Calculated properties

formula & space group & system & functional & remark & result & experimental value \\
\hline
orthorhombic As$_{2}$In$_{3}$P & Imm2, orthorhombic & - & AM05 & doubtful: it includes the strain energy of another functional's geometry & formation energy -0.2 eV per atom & - \\
Sn2SiGe3 & P3m1 & - & DFT-PBEsol & - & formation energy 0.1 eV per atom & - \\
Ga$_{4}$S$_{2}$SeTe & - & neutral Te-on-Se antisite defect in a sheet, 32 atoms per supercell, pure elements as reference & MACE-MPA-0 (machine-learned potential) & - & E$_{f}$ 0.6 eV & - \\
cubic thallium chloride (TlCl) & Fm-3m, cubic & - & DFT-PBE & - & lattice constant a 6.519 angstrom; ρ$_{calc}$ 5.750 g/cm3; mean distance to the closest neighbouring atom 3.259 angstrom; shortest interatomic distance d$_{min}$ 3.259 angstrom & density = 6.37 g/cm³ (NaCl structure); TlCl (Fm-3m): a = 6.3 Å (film) \\
trigonal AlBN$_{2}$(11-20) surface & P3m1, trigonal & 5.7 Å thin film & WC & doubtful: it includes the strain energy of another functional's geometry & surface energy γ 1.0 J m-2 & - \\
CdI2-type HfS$_{2}$ & - & sheet, 2-layer & rev-vdW-DF2 & - & valence band maximum below the vacuum level 6.6 eV & - \\
NiCuAl2 & P2/m & Zn substituting for Al (next to 6 Al, 2 Cu and 4 Ni), 1 in 16 & MACE-MPA-0 (machine-learned potential) & - & ΔE$_{sub}$ 0.3 eV & - \\
monoclinic BiSbSnTe$_{4}$ & C2/m, monoclinic & sheet, 1 layer thick & HSE06@PBE & doubtful & valence band maximum below the vacuum level 5.0 eV & - \\
HfS$_{2}$Te$_{2}$Zr & - & sheet & DFT-PBE & - & lattice constant a 3.809 angstrom; b lattice parameter 6.588 angstrom; mean distance to the closest neighbouring atom 2.670 angstrom; thickness excluding van der Waals radii 3.797 angstrom; average distance from Te to its 3 nearest neighbors 2.904 angstrom & - \\
rhombohedral manganese bismuth telluride (MnBi$_{2}$Te$_{4}$) & R-3m, rhombohedral & - & MACE-MPA-0+D3(BJ) (machine-learned potential) & - & volume per atom 31 Å^3/atom & volume = 31.69 Å³/atom (diffraction) \\
tetragonal AgInSe$_{2}$ & - & - & PET-OMAD-S (machine-learned potential) & - & volume per atom 27 Å^3/atom & volume = 27.27 Å³/atom (diffraction) \\
Ni & Fm-3m & (111) surface, 18.0 Å film & DFT-PBE & doubtful: it includes the strain energy of another functional's geometry & surface energy γ 1.9 J m-2 & Ni (Fm-3m): mean surface energy = 2.28 J/m² \\
CsCl-type RuSi & Pm-3m, cubic & neutral Ru-site vacancy, cell size N$_{atoms}$ = 32 & DFT-PBEsol & - & mean radial shift ⟨Δr⟩ of the defect's first neighbours (negative if inward) -0.117 angstrom; largest atomic shift in the host crystal 0.117 angstrom & - \\
Cs2YAgF6 & Fm-3m & (110) surface, 6.6 Å film & r2SCAN+D3(BJ) & - & computed smallest direct gap 3.790 eV & - \\
monoclinic AlGeLiO$_{6}$Si & C2, monoclinic & - & PBE+D3(BJ) & - & electron effective mass 0.47 m0 & - \\
Sr₂HfNbO₆ & No. 14 & - & DFT-PBEsol & - & ρ$_{calc}$ 6.846 g/cm3; mean distance to the closest neighbouring atom 2.137 angstrom; lattice constant a 5.697 angstrom; b lattice parameter 5.706 angstrom; c lattice constant 9.900 angstrom; lattice angle β of the conventional cell 125.1 deg & - \\
CdZn2In2O6 & R3m & Au substituting for Zn (site 1 of 2), 1 in 8 & PET-OMat-S (machine-learned potential) & - & ΔE$_{sub}$ 4.1 eV & - \\
monoclinic GaAl$_{6}$ intermetallic & C2/m, monoclinic & (100)-oriented surface, 9.4 Å thin film & DFT (LDA) & - & density of electronic states g(E) within roughly 0.2 eV on either side of the Fermi level 0.385 states/eV per atom & - \\
orthorhombic Au$_{3}$Bi intermetallic & Pmmn, orthorhombic & (100)-oriented surface, 9.3 Å thin film & MS2 & - & density of electronic states g(E) within roughly 0.2 eV on either side of the Fermi level 0.374 states/eV per atom & - \\
tetragonal GeMoSi & I4mm, tetragonal & - & PW91 & - & density of electronic states g(E) within roughly 0.4 eV on either side of the Fermi level 0.194 states/eV per atom & - \\
InGaSeTe & R3m & sheet, 1 layer & DFT (LDA) & doubtful & valence band maximum below the vacuum level 5.1 eV & - \\
trigonal gadolinium yttrium nitride (GdY$_{2}$N$_{3}$) & P-3m1, trigonal & (11-20)-oriented surface, 5.2 Å thin film & DFT-PBEsol & - & surface energy γ 2.6 J m-2 & - \\
monoclinic GeSiW & Cm, monoclinic & Ga on the Si site (next to 5 Ge and 5 W), 1 out of 12 & DFT (r2SCAN) & - & ΔE$_{sub}$ 0.2 eV & - \\
monoclinic AsGaSe$_{2}$Te & Cm, monoclinic & sheet, 1 layer thick & hybrid DFT (HSE06) & doubtful & CBM depth below vacuum 5.4 eV & - \\